Calculated properties

Compound & Space group & System & observed & Theory & Remark & Result \\
\hline
Ag$_{2}$SnBr$_{4}$Cl$_{2}$ & I4/mmm, no. 139 & - & - & MACE-MPA-0 (machine-learned potential) & doubtful: it relaxed to a cell whose proportions differ from the given one's by over 8%; without LO-TO splitting & top zone-centre optical mode 310 1/cm \\
Ba$_{2}$Sb & Pnma, no. 62 & - & - & PET-OMAD-S (machine-learned potential) & - & lowest q = 0 optical phonon frequency ν$_{opt}$ (minus sign if imaginary) 38.45 1/cm \\
ordered PbS$_{0.4}$Se$_{0.4}$Te$_{0.2}$ & I4mm, no. 107 & I4mm-type order, 60% pairs of dissimilar atoms & - & GGA-PBE & - & calculated bandgap 0.54 eV \\
ScBN$_{2}$ & R3m, no. 160 & - & - & r²SCAN & - & calculated bandgap 2.84 eV \\
PbSi$_{3}$C$_{2}$Ge$_{2}$ & Cmm2, no. 35 & P = 5 GPa & - & r²SCAN+rVV10 & - & near-Fermi-level density of states (DOS, window half-width ≈ 0.2 eV) 0.238 states/eV per atom \\
Zr4MoN5 & R-3m & - & - & MACE-MPA-0 (machine-learned potential) & - & G$_{VRH}$ 100.5 GPa; isotropic Young's modulus in the Voigt–Reuss–Hill (VRH) scheme 264.4 GPa; elastic stiffness constant C$_{11}$ 375.6 GPa; elastic stiffness constant C$_{12}$ 170.8 GPa; elastic stiffness constant C$_{13}$ 184.2 GPa; elastic stiffness constant C$_{33}$ 319.4 GPa \\
β-InSe & - & - & highest zone-centre phonon = 227 cm⁻¹ (micro-Raman at room temperature) & DFT-LDA & without LO-TO splitting & top zone-centre optical mode 236 1/cm \\
CuBiOTe & P4/nmm, no. 129 & +2% biaxial (100) strain at constant perpendicular cell length & - & GGA-PBEsol & doubtful & near-Fermi-level density of states (DOS, window half-width ≈ 0.2 eV) 0.117 states/eV per atom \\
ordered Hg$_{0.5}$Zn$_{0.5}$Se & P3m1, no. 156 & -1.2% axial strain in the [1$\bar{1}$00] direction & - & GGA-PBEsol & - & cell volume per atom 25.4 Å³ per atom \\
ordered In$_{0.5}$Ga$_{0.5}$Se & P6$_{3}$mc, no. 186 & - & - & PBE+D3(BJ) & - & formation energy from the elements -0.49 eV/atom \\
ordered SrHf$_{0.5}$Ti$_{0.5}$O$_{3}$ & Pmm2, no. 25 & biaxially strained by -1.2% in the (001) plane & - & GGA-PBEsol & - & cell volume per atom 12.7 Å³ per atom \\
Al6N5P & Cm & - & - & r²SCAN & - & a 16.91 angstrom; cell parameter along the b axis 3.215 angstrom; length of lattice vector c 5.166 angstrom; volumetric mass density 3.109 g/cm³; ⟨d$_{NN}$⟩ 1.920 angstrom; angle β between the conventional lattice vectors a and c 90.38 degrees \\
TiVO$_{4}$ & I$\bar{4}$m2, no. 119 & -2.4% axial strain in the [001] direction & - & GGA-PBE & - & cell volume per atom 11.2 Å³ per atom \\
Er$_{2}$Co$_{3}$CrGe$_{4}$ & P$\bar{4}$m2, no. 115 & - & - & GGA-PBE & - & cell volume per atom 16.1 Å³ per atom \\
Na$_{2}$MgC$_{2}$O$_{6}$ & R$\bar{3}$, no. 148 & P = 2.5 GPa & - & GGA-PBE & without LO-TO splitting & top zone-centre optical mode 1420 1/cm \\
Ge$_{7}$C & Pmn2$_{1}$, no. 31 & - & - & DFT-LDA & - & G$_{VRH}$ 58.94 GPa; isotropic Young's modulus in the Voigt–Reuss–Hill (VRH) scheme 144.0 GPa; isotropic Poisson ratio (VRH) 0.222; empirically predicted hardness H$_{V}$ 8.900 GPa; polycrystalline longitudinal sound velocity 5.372 km/s; aggregate shear-wave velocity V$_{S}$ 3.213 km/s \\